Q: What does DFT-PBE give for Ag (metallic silver)?
A: The DOS within ~0.2 eV of E<sub>F</sub> is 0.275 states/eV per atom and the average Fermi velocity is 13.93 10⁵ m/s.

Task: estimate the DFT-PBE result for AlCuTi<sub>2</sub> in P4/mmm.
Answer: DOS within ~0.2 eV of E<sub>F</sub> 0.924 states/eV per atom and average Fermi velocity 2.572 10⁵ m/s

Task: estimate the DFT-r2SCAN result for CaP<sub>2</sub>Pd<sub>2</sub> in I4/mmm.
Answer: DOS within ~0.2 eV of E<sub>F</sub> 0.354 states/eV per atom

Q: What does LDA (VWN) give for SnP (tin monophosphide) in I4mm?
A: The DOS within ~0.2 eV of E<sub>F</sub> is 0.249 states/eV per atom and the average Fermi velocity is 13.57 10⁵ m/s.

Q: What does PBE+D3 give for fluorite-type AuIn<sub>2</sub> (ε<sub>biax</sub> = +1.6% in the (001) plane)?
A: The DOS within ~0.2 eV of E<sub>F</sub> is 0.352 states/eV per atom, the average Fermi velocity is 11.42 10⁵ m/s, the elastic strain energy is 1.862 meV atom⁻¹ and the direction-averaged in-plane stress σ<sub>ip</sub> (positive for tension) is 1.182 GPa.

Task: estimate the DFT-r2SCAN result for C15 W<sub>2</sub>Zr.
Answer: DOS within ~0.2 eV of E<sub>F</sub> 0.421 states/eV per atom

Task: estimate the TPSS result for Ti3AlC in Pm-3m.
Answer: DOS within ~0.2 eV of E<sub>F</sub> 0.579 states/eV per atom

Task: estimate the DFT-PBEsol result for RuO2 in P42/mnm (+2.25% uniaxial strain along [110]).
Answer: DOS within ~0.2 eV of E<sub>F</sub> 0.618 states/eV per atom, intraband plasma frequency ω<sub>p</sub> (isotropic average) 3.665 eV, orientation-averaged ρλ product 11.17 10⁻¹⁶ Ω m², elastic strain energy 6.905 meV atom⁻¹ and uniaxial stress (+ tensile, − compressive) 9.288 GPa
Measurements on unstrained RuO2 (P42/mnm) find a plasma energy of 5.22 eV (Drude term of Drude-Lorentz fit, bulk).

Task: estimate the DFT-r2SCAN result for face-centered cubic elemental potassium.
Answer: DOS within ~0.2 eV of E<sub>F</sub> 0.732 states/eV per atom, average Fermi velocity 8.637 10⁵ m/s, intraband plasma frequency ω<sub>p</sub> (isotropic average) 4.243 eV, orientation-averaged ρλ product 22.94 10⁻¹⁶ Ω m² and E − E<sub>bcc</sub> -2.41 meV atom⁻¹
In the lab, K (Im-3m) shows a plasma energy of 3.84 eV (300 K, extrapolated from infrared, Drude fit from infrared).

Q: What does PBE+SOC give for B1 hafnium(III) nitride?
A: The DOS within ~0.2 eV of E<sub>F</sub> is 0.301 states/eV per atom and the average Fermi velocity is 10.74 10⁵ m/s.

Q: What does DFT-PBEsol give for alpha-diplatinum silicide (shear strain of +3.38% between the [100] and [001] directions)?
A: The DOS within ~0.2 eV of E<sub>F</sub> is 0.250 states/eV per atom, the average Fermi velocity is 10.43 10⁵ m/s, the intraband plasma frequency ω<sub>p</sub> (isotropic average) is 7.253 eV, the orientation-averaged ρλ product is 10.74 10⁻¹⁶ Ω m², the elastic strain energy is 3.719 meV atom⁻¹ and the shearing stress (τ) is 2.229 GPa.

Task: estimate the LDA (VWN) result for ZrPt2Si2 in I4/mmm.
Answer: DOS within ~0.2 eV of E<sub>F</sub> 0.678 states/eV per atom

Q: What does DFT-PBEsol give for LaAg in Pm-3m?
A: The DOS within ~0.2 eV of E<sub>F</sub> is 1.071 states/eV per atom, the average Fermi velocity is 4.671 10⁵ m/s, the shear modulus (VRH average) is 13.82 GPa, the Young's modulus (Voigt–Reuss–Hill average) is 38.39 GPa, the elastic modulus C<sub>11</sub> is 65.70 GPa and the elastic modulus C<sub>12</sub> is 53.60 GPa.
As measured, LaAg (Pm-3m) has a C11 of 60.3 GPa (270 K, elastic constant measurement) and a C12 of 43.2 GPa (270 K, elastic constant measurement).

Q: What does SCAN give for beta′-AgCd?
A: The DOS within ~0.2 eV of E<sub>F</sub> is 0.242 states/eV per atom and the average Fermi velocity is 15.14 10⁵ m/s.

Q: What does DFT-PBEsol give for WIr2Cu in P4/mmm (on the lattice of WIr2Al)?
A: The DOS within ~0.2 eV of E<sub>F</sub> is 0.753 states/eV per atom, the average Fermi velocity is 5.478 10⁵ m/s, the intraband plasma frequency ω<sub>p</sub> (isotropic average) is 7.165 eV, the ab-plane unscreened plasma frequency is 7.595 eV, the Drude plasma energy ħω_p along the c axis is 6.218 eV and the orientation-averaged ρλ product is 6.173 10⁻¹⁶ Ω m².

Task: estimate the DFT-PBE result for Al<sub>3</sub>CuPtRh in P4mm.
Answer: DOS within ~0.2 eV of E<sub>F</sub> 0.368 states/eV per atom

Q: What does DFT-PBE give for AuGeSc in P6<sub>3</sub>mc (remark: doubtful)?
A: The DOS within ~0.2 eV of E<sub>F</sub> is 0.171 states/eV per atom.

Task: estimate the WC result for CrB-type nickel monoboride.
Answer: DOS within ~0.2 eV of E<sub>F</sub> 0.284 states/eV per atom and average Fermi velocity 4.555 10⁵ m/s

Task: estimate the DFT (LDA) result for Pd (palladium) (shear strain of +2.25% between the [110] and [001] directions).
Answer: DOS within ~0.2 eV of E<sub>F</sub> 2.025 states/eV per atom, average Fermi velocity 3.049 10⁵ m/s, intraband plasma frequency ω<sub>p</sub> (isotropic average) 7.729 eV, orientation-averaged ρλ product 3.973 10⁻¹⁶ Ω m², elastic strain energy 1.831 meV atom⁻¹ and shearing stress (τ) 1.923 GPa
Measurements on unstrained Pd (Fm-3m) find a plasma energy of 5.46 eV (Drude fit by eye to infrared optical constants).

Task: estimate the DFT-r2SCAN result for C<sub>3</sub>NbW<sub>2</sub> in P-6m2.
Answer: DOS within ~0.2 eV of E<sub>F</sub> 0.345 states/eV per atom, shear modulus (VRH average) 220.9 GPa, Young's modulus (Voigt–Reuss–Hill average) 549.0 GPa, elastic modulus C<sub>11</sub> 620.3 GPa, elastic modulus C<sub>12</sub> 230.0 GPa and elastic modulus C<sub>13</sub> 156.4 GPa

Task: estimate the DFT-PBE result for NbW<sub>3</sub> in Pm-3m.
Answer: DOS within ~0.2 eV of E<sub>F</sub> 1.424 states/eV per atom and average Fermi velocity 3.499 10⁵ m/s

Q: What does DFT-PBEsol give for L12 Cu<sub>3</sub>Pd (ε<sub>biax</sub> = +0.8% in the (001) plane)?
A: The DOS within ~0.2 eV of E<sub>F</sub> is 0.381 states/eV per atom, the intraband plasma frequency ω<sub>p</sub> (isotropic average) is 6.942 eV, the ab-plane unscreened plasma frequency is 6.878 eV, the Drude plasma energy ħω_p along the c axis is 7.069 eV, the orientation-averaged ρλ product is 8.103 10⁻¹⁶ Ω m² and the basal-plane ρλ is 8.166 10⁻¹⁶ Ω m².

Q: What does DFT-PBE give for AlNb<sub>3</sub>Ru<sub>2</sub> in P4/mmm?
A: The DOS within ~0.2 eV of E<sub>F</sub> is 0.775 states/eV per atom.

Task: estimate the DFT-PBEsol result for AuLi<sub>3</sub> in Fm-3m (ε_[001] = -1.5%, uniaxial).
Answer: DOS within ~0.2 eV of E<sub>F</sub> 0.326 states/eV per atom, average Fermi velocity 7.296 10⁵ m/s, intraband plasma frequency ω<sub>p</sub> (isotropic average) 5.957 eV, ab-plane unscreened plasma frequency 5.987 eV, Drude plasma energy ħω_p along the c axis 5.899 eV and elastic strain energy 0.111 meV atom⁻¹